DFT results

wurtzstannite Cu2ZnSnS4 by HISS+SOC (remark: doubtful) => calculated largest E_g near the Fermi energy 1.722 eV
Cu1 Pd4 Sn1 (C2/m, No. 12), neutral Cu vacancy (VCu), 36-atom supercell by HSE => electronic density of states near the Fermi level (within about 0.4 eV) 0.308 states/eV per atom
Ni5Ge (Cmmm), (100) surface, 5.3 Å film by r²SCAN => electronic density of states near the Fermi level (within about 0.2 eV) 0.969 states/eV per atom, spin polarisation in the vicinity of the Fermi level -55.86 %, maximum atom-resolved spin moment 0.660 Bohr magnetons
M-YTaO4 (C2/c, No. 15), La dopant on a Ta site (LaTa), on 1 of 8 sublattice sites by SCAN => calculated largest E_g near the Fermi energy 3.384 eV, calculated electronic gap between occupied and empty levels 0.846 eV; vs measured: undoped YTaO4 (C2/c): band gap 5.0 eV (transmittance)
Ti1 V3 (P4/nmm, No. 129), (1 0 0)-oriented surface, film thickness 8.9 Å by GGA-PBEsol => E_vac − E_F 3.67 eV
As3 P1 Pu4 (Pm-3m, No. 221) by PBEsol+SOC => magnetization M 2.26 μB per atom
Hg2 S1 Te2 Zn1 (P3m1, No. 156), (11-20)-oriented surface, film thickness 4.4 Å by TASK => E_vac − E_CBM 3.21 eV
Al1 Cl6 Co1, neutral Cl vacancy (VCl) in a sheet, 32-atom supercell by HISS (remark: doubtful: the cells may be in different spin or electronic states, so their differences needn't come from the stated change) => VBM depth below vacuum 8.10 eV
Lu1 S2 Te1 Y1 (C2, No. 5) by GGA-PBEsol (remark: doubtful: it relaxed to a cell whose proportions differ from the given one's by over 8%) => volume per atom 28.2 Å^3/atom
Se1 V2 (P4/nmm, No. 129), free-standing 2D crystal, 2 monolayers by r2SCAN+D3(BJ) => E_vac − E_F 4.07 eV
Ti2TaFe (P4/mmm), (110) surface, 8.4 Å film by GGA-PBEsol => electronic density of states near the Fermi level (within about 0.2 eV) 0.940 states/eV per atom
Ba4 P1 Pt1 (C2/c, No. 15), (0 0 1)-oriented surface, film thickness 6.3 Å by HSE => E_vac − E_F 2.28 eV
P1 S2 Sc4 Si1 (I-4m2, No. 119), (1 0 0)-oriented surface, film thickness 7.9 Å by r2SCAN+rVV10 (remark: doubtful: it includes the strain energy of another functional's geometry) => surface energy σ 0.96 J m⁻²
Cu1 La1 O3 (R-3c, No. 167), Gd dopant on a La site (GdLa), on 1 of 8 sublattice sites by HSEsol => net spin magnetic moment per cell 2.75 Bohr magnetons, maximum atom-resolved spin moment 6.955 Bohr magnetons
Mg8 P1 Se7 (Imma, No. 74), intermediate pair configuration by PBEsol+SOC => net spin magnetic moment per cell 1.997 Bohr magnetons, maximum atom-resolved spin moment 0.296 Bohr magnetons, largest magnitude of the atomic orbital moment μ_L 0.002 Bohr magnetons
CuAl6 (R-3) by WC => electronic density of states near the Fermi level (within about 0.4 eV) 0.401 states/eV per atom
Ga2 La1 (Fd-3m, No. 227), Pb dopant on a Ga site (PbGa), doped with 25% lead by MS-PBEl => electronic density of states near the Fermi level (within about 0.4 eV) 0.495 states/eV per atom
Ga5 La1 Ni2 (Immm, No. 71) by GGA-PBEsol => K_0 102 GPa
K2Te3 (Pnma) by r²SCAN => calculated largest E_g near the Fermi energy 0.849 eV, calculated electronic gap between occupied and empty levels 0.849 eV
Ag1 Ba2 Ir1 N1 (P4/mmm, No. 123), neutral Ba vacancy (VBa), pure-element reservoirs, 30-atom supercell by optB88-vdW (remark: doubtful: it includes the strain energy of another functional's geometry) => formation enthalpy 2.47 eV
Ti4Ta2C5 (C2/m) by AM05 (remark: doubtful: it includes the strain energy of another functional's geometry) => formation energy per atom -0.93 eV per atom
SrYO (P-1), neutral Sr vacancy (12-fold site), 36-atom cell by MS1 => electronic density of states near the Fermi level (within about 0.4 eV) 0.666 states/eV per atom
Ge1 Rh2 Zn1 (Fm-3m, No. 225), (1 1 0)-oriented surface, film thickness 10.6 Å by HSE12s => electronic density of states near the Fermi level (within about 0.2 eV) 0.276 states/eV per atom
Pt1 Ta5 (Cmmm, No. 65) by MACE-MPA-0 (machine-learned potential) => K_0 224 GPa